Computed values

We ran r2SCAN meta-GGA on CuMn2(HAsO4)2(OH)2 (P2_1/c, No. 14) and found that its volume per atom is 10.9 Å³/atom. When RbAgAu2Te2 (Cmme, No. 67) is calculated with r2SCAN+rVV10, the volume per atom is 29.9 Å³/atom. When Li2CO3 (P4_2mc, No. 105) is calculated with HSE06 hybrid DFT, the volume per atom is 11.5 Å³/atom. Experiment gives Li2CO3 (C2/c) a volume of 9.74 Å³/atom (diffraction). When MnMo2O6 (P42/mnm) is calculated with r2SCAN+U, the volume per atom is 11.4 Å³/atom. We ran r2SCAN meta-GGA on Nb4N3H2 (P-3m1, No. 164) and found that its volume per atom is 9.7 Å³/atom. We ran optB86b-vdW on KSrAs (P6_3/mmc, No. 194) and found that its volume per atom is 29.3 Å³/atom. We ran HSE06 hybrid DFT on half-Heusler TiPdSn and found that its volume per atom is 19.4 Å³/atom. When Sr2MnReO6 (Fm-3m, No. 225) is calculated with r2SCAN+U, the volume per atom is 12.9 Å³/atom. We ran r2SCAN meta-GGA on LiScMo3O8 (P3m1, No. 156) and found that its volume per atom is 10.8 Å³/atom. When YRhGe2 (Pnma, No. 62) is calculated with r2SCAN meta-GGA, the volume per atom is 18.0 Å³/atom. When Pd3I2O12 (C2, No. 5) is calculated with r2SCAN+rVV10, the volume per atom is 12.3 Å³/atom. We ran r2SCAN meta-GGA on KYbPd2H6 (Fm-3m, No. 225) and found that its volume per atom is 10.3 Å³/atom. We ran r2SCAN meta-GGA on KMnO4 (Pnma, No. 62) (treated as non-magnetic) and found that its volume per atom is 15.4 Å³/atom. In experiments on KMnO4 (Pnma), the volume is 16.20 Å³/atom (diffraction). When BiCdO2I (I4mm, No. 107) is calculated with r2SCAN meta-GGA, the volume per atom is 20.9 Å³/atom. When half-Heusler NaMgP is calculated with HSEsol, the volume per atom is 20.7 Å³/atom. We ran r2SCAN meta-GGA on MgMn4CoNi4 (R-3m, No. 166) and found that its volume per atom is 12.4 Å³/atom. We ran r2SCAN+U on Pb2TiVO6 (P4mm, No. 99) and found that its volume per atom is 13.5 Å³/atom. When RbNaBe2Sb2 (P-3m1, No. 164) is calculated with r2SCAN meta-GGA, the volume per atom is 26.4 Å³/atom. When ErPtZn (Pnma, No. 62) is calculated with r2SCAN meta-GGA, the volume per atom is 18.9 Å³/atom. When Ba2OClF (Cmme, No. 67) is calculated with r2SCAN+rVV10, the volume per atom is 24.6 Å³/atom. We ran r2SCAN meta-GGA on Cs2Pd3Se4 (Fmmm, No. 69) and found that its volume per atom is 29.6 Å³/atom. We ran r2SCAN+rVV10 on Zn(OCN)2 (C2/m, No. 12) and found that its volume per atom is 12.2 Å³/atom. When Ca2Hf5O12 (P-1, No. 2) is calculated with r2SCAN meta-GGA, the volume per atom is 12.5 Å³/atom. When Ta2B9 (P31m, No. 157) is calculated with r2SCAN meta-GGA, the volume per atom is 8.4 Å³/atom. We ran r2SCANh on AlP (Pbca, No. 61) and found that its volume per atom is 21.4 Å³/atom. We ran r2SCAN meta-GGA on EuB4O7 (P1, No. 1) and found that its volume per atom is 9.0 Å³/atom. As measured, EuB4O7 (Pmn21) has a volume of 8.41 Å³/atom (diffraction). We ran r2SCAN+rVV10 on V2O5 (C2/m, No. 12) and found that its volume per atom is 12.7 Å³/atom. As measured, V2O5 (Pmmn) has a volume of 12.80 Å³/atom (292 K, diffraction). We ran r2SCAN meta-GGA on cubic ZrOS and found that its volume per atom is 15.6 Å³/atom. Experimentally, it has a volume of 15.40 Å³/atom (diffraction). When KNa2Bi (Fm-3m, No. 225) is calculated with HSEsol, the volume per atom is 29.7 Å³/atom. When Si3KrO6 (R-3m, No. 166) is calculated with r2SCAN meta-GGA, the volume per atom is 15.4 Å³/atom. When Zr4Tc4Si7 (I4/mmm) is calculated with r2SCAN meta-GGA, the volume per atom is 15.8 Å³/atom. We ran r2SCAN+U on SrFeGe2O6 (C2/c, No. 15) and found that its volume per atom is 12.8 Å³/atom.